DFT results

| Compound | Symmetry | Case | measured | Functional | Remark | Electron affinity [eV] |
|---|---|---|---|---|---|---|
| BP | - | thin film exposing the (110) face, about 8 Å thick, with As for the outermost P | - | DFT-r2SCAN | - | 4.8 |
| Al5PAs4 | Imm2 | (100) surface, 4.0 Å film | - | DFT-r2SCAN | - | 3.6 |
| MgGeO3 ilmenite | - | (11-20) facet, 7.4 Å film | - | DFT-PBEsol | - | 4.4 |
| InGaSSe | R3m | sheet, 3 layers | - | PBE0@PBE | doubtful | 4.2 |
| ordered BiSbTe2.5Se0.5 | - | two-dimensional crystal | - | PW91 | doubtful | 4.1 |
| beta-InSe | P63/mmc | sheet, 1 layer | InSe (layered, R3m): electron affinity = 4.45 eV (few layers) | PBEsol+D3(BJ) | - | 4.5 |
| BiSbSe3 | R3m, no. 160 | two-dimensional crystal, 1 layer | - | PBE+D3(BJ) | doubtful | 4.9 |
| GeTiO4 | Cmmm, no. 65 | (100) facet, 6.4 Å film | - | DFT-PBEsol | - | 5.2 |
| GaSb | - | thin film exposing the (10-10) face, about 11 Å thick, with P for the outermost Sb | - | DFT-PBE | - | 4.5 |
| α-quartz SiO2 | - | (0001) facet, 5.5 Å film | SiO2 (phase not stated): electron affinity = 0.9 eV | HSE03 | - | 4.6 |
| herzenbergite (SnS) | - | (010) facet, 8.1 Å film | SnS (Pnma): electron affinity = 3.65 eV (single crystal, 300 K, XPS and IPES) | HSE06@PBE | - | 3.9 |
| NbAlO4 | Cmmm, no. 65 | (010) facet, 12.9 Å film | - | revPBE | - | 5.2 |
| GeSi2C2Sn | P3m1 | (11-20) surface, 3.5 Å film | - | PBE+D3 | - | 4.0 |
| wurtzite ZnSe | P63mc, no. 186 | (10-10) facet, 13.8 Å film | ZnSe (cubic, F-43m): electron affinity = 4.09 eV | LAK | - | 3.5 |
| In4Ga2Se3S3 | - | sheet | - | DFT-PBEsol | doubtful | 4.3 |
| MgZnTe2 | P3m1 | (11-20) surface, 8.8 Å film | - | HSE06@PBE | - | 3.1 |
| Mo2Se3Te | - | sheet | - | DFT-r2SCAN | - | 4.0 |
| zinc-blende GaAs | F-43m, no. 216 | (110) facet, 6.0 Å film | electron affinity = 4.07 eV (single crystal, (110) face, photoelectric threshold minus gap) | DFT (LDA) | - | 5.0 |
| HfSiC2 | P3m1, no. 156 | (11-20) facet, 10.0 Å film | - | DFT-PBEsol | - | 2.5 |
| Au2S3 | Fdd2, no. 43 | (010) facet, 10.6 Å film | - | DFT-HSE06 | doubtful: the step to a band edge, which was taken from another method's bands, may not hold here | 4.8 |
| AlGaNP | P3m1, no. 156 | (11-20) facet, 7.0 Å film | - | optB86b-vdW | - | 4.2 |
| SnPtS4 | P2/m | sheet, 1 layer | - | HSE06@PBE | - | 4.6 |
| InGaP2 | Pmn21 | (100) surface, 4.0 Å film | - | DFT-PBEsol | - | 3.8 |
| In2AlSb3 | I-4m2 | (100) surface, 6.9 Å film | - | DFT-PBE | - | 4.5 |
| ordered Mg0.5Zn0.5Se | - | thin film exposing the (11-20) face, about 10 Å thick, with Te for the outermost Se | - | HSE06@PBE | - | 3.2 |
| half-Heusler PtTiGe | F-43m, no. 216 | (110) facet, 8.4 Å film | - | DFT-PBE | - | 4.1 |
| BaHfN2 | R3m | (11-20) surface, 7.3 Å film | - | DFT-PBEsol | - | 2.4 |
| PbSe | Cmcm, no. 63 | two-dimensional crystal, 2 layers | PbSe (Fm-3m): electron affinity = 4.2 eV | DFT (LDA) | - | 3.8 |
| Sn2CdBeP4 | I-4, no. 82 | (100) facet, 8.5 Å film | - | PBE+D3 | - | 3.8 |
| ordered Ge0.25Si0.75 | R3m, no. 160 | (11-20) facet, 7.8 Å film, hydrogen-capped | - | r²SCAN+rVV10 | - | 3.4 |
| ordered Zr0.5Ti0.5O2 | P21, no. 4 | (001) facet, 5.1 Å film | - | vdW-DF-cx | - | 1.7 |
| ordered In0.5Ga0.5Se | R3m, no. 160 | two-dimensional crystal, 2 layers | - | revTPSS | doubtful | 4.3 |